DFT results

LDA gives the Cu2Al5(010) surface (P-1) (11.3 Å film) a work function φ of 4.4 eV.
PBE predicts that the (100) surface of SrCu2Sb2 (P4/nmm) (6.9 Å film) has an average distance from each atom to its closest neighbor of 2.776 angstrom, a film thickness (nucleus to nucleus) of 4.971 angstrom and a min. internuclear distance of 2.582 angstrom.
vdW-DF-cx gives the TiNb4AlC2(11-20) surface (P-6m2) (6.1 Å film) a density of states N(E) averaged over approximately EF ± 0.2 eV of 0.893 states/eV per atom.
PBE predicts that Zn_Ga in GaTe (P-3m1) (1 in 18) has a substitution energy of 0.1 eV.
PBE+D3(BJ) predicts that a sheet of ZnI2O6 (P3) (1 layer) (remark: doubtful) has an average distance from each atom to its closest neighbor of 1.845 angstrom.
PBEsol predicts that Y_Ta^{×} in M'-YTaO4 (P2/c) (24-atom cell) has an average nearest-neighbor outward relaxation at the defect site of 0.193 angstrom and a maximum change in position of a host atom of 0.353 angstrom.
LDA gives a sheet of SnZnS2 (R3m) (1 layer) (remark: doubtful) a valence band maximum below the vacuum level of 6.2 eV.
revPBE+D3(BJ) predicts that corundum-type In2O3 (R-3c) has a theoretical smallest direct gap of 1.363 eV. Experiment gives In2O3 (Ia-3) a band gap of 2.7 eV.
r2SCAN+SOC predicts that fcc Th has a density of states N(E) averaged over approximately EF ± 0.4 eV of 1.199 states/eV per atom.
LDA predicts that the Ni2Al5(11-20) surface (R-3m) (4.2 Å film) has an average distance from each atom to its closest neighbor of 2.440 angstrom, a film thickness (nucleus to nucleus) of 2.931 angstrom and a min. internuclear distance of 2.345 angstrom.
PET-OMat-S (machine-learned potential) predicts that CoAl6 (Immm) has a heat of formation of -0.1 eV per atom.
PBEsol gives the Nb2AsP(010) surface (Imm2) (5.2 Å film) a work function φ of 4.6 eV.
PET-OMAD-S (machine-learned potential) gives SrTiO3 (R3m) an average volume per atom of 12 Å³/atom. In the lab, SrTiO3 (Pm-3m) shows a volume of 11.85 Å³/atom (diffraction).
PBEsol predicts that the AlScGaN3(110) surface (I4mm) (8.6 Å film) has a surface formation energy of 1.1 J m⁻².
MACE-MPA-0 (machine-learned potential) predicts that the zinc-blende BN(110) surface (16.6 Å film) has a surface formation energy of 2.9 J m⁻².
PBEsol gives Al5Sb2PAs2 (Cm) a heat of formation of -0.3 eV per atom.
PBEsol gives the LiAg3Cl4(100) surface (C2/m) (12.8 Å film) a valence band maximum below the vacuum level of 6.1 eV.
PBE predicts that PdNiSn2 (Pmn21) (remark: doubtful: it includes the strain energy of another functional's geometry) has a heat of formation of -0.2 eV per atom.
PBE predicts that In substituting for Re in PbRe2O6 (R-3m) (1 in 6) has a density of states N(E) averaged over approximately EF ± 0.4 eV of 0.336 states/eV per atom.
rev-vdW-DF2 predicts that TiFeCl6 (R3) has a heat of formation of -1.4 eV per atom.
revPBE gives F substituting for O (site 3 of 4) in Re2MoO9 (Cmmm) (11.1% F) (remark: doubtful) a density of states N(E) averaged over approximately EF ± 0.4 eV of 0.389 states/eV per atom.
PET-OMat-S (machine-learned potential) predicts that Cs2SnGeCl6 (P4/mmm) has a shear modulus (VRH average) of 11.07 GPa, a modulus of elasticity (Hill average) of 28.79 GPa, a C11 of 50.66 GPa, a C12 of 10.60 GPa, a C13 of 10.87 GPa and a C33 of 50.18 GPa.
PBE predicts that WMoN2 (Pmm2) has a lattice parameter a of 2.869 angstrom, a lattice parameter b of 2.875 angstrom and a lattice constant c of 4.983 angstrom.
PET-OMat-S (machine-learned potential) gives the Hf2Ag(100) surface (I4/mmm) (6.4 Å film) a surface formation energy of 1.7 J m⁻².
PET-OMat-S (machine-learned potential) gives GaAlPSb (P3m1) an average volume per atom of 25 Å³/atom.
r²SCAN predicts that the B1 MgTe(110) surface (16.7 Å film) has an electron affinity (EA) of 4.0 eV.
PBE predicts that Hf2ZrTiN4 (Pmmm) has a density of states N(E) averaged over approximately EF ± 0.4 eV of 0.354 states/eV per atom.
r²SCAN predicts that the CoNiAl2(110) surface (P4/mmm) (4.0 Å film) has a surface formation energy of 2.2 J m⁻².
PBE+D3(BJ) predicts that a 2D form of Bi2Sb2Se3TeS2 (Pm) (2 layers) (remark: doubtful) has a valence band maximum below the vacuum level of 5.4 eV.
PBEsol predicts that a neutral P vacancy (site 1 of 3) in Al4P3As (Pm) (32-atom cell) (remark: doubtful: the moment doesn't fit the electron count, so bands are partly filled on this k-mesh) has a total magnetization of the cell of 0.850 μ_B and a largest local magnetic moment (spin contribution) of 0.060 μ_B.
WC predicts that the ilmenite-type ZnSnO3(0001) surface (R-3) (14.3 Å film) has an electron affinity (EA) of 5.1 eV.
PBE predicts that V_Ti^{×} in epsilon-Ti2N (P42/mnm) (24-atom cell) has a density of states N(E) averaged over approximately EF ± 0.4 eV of 0.629 states/eV per atom.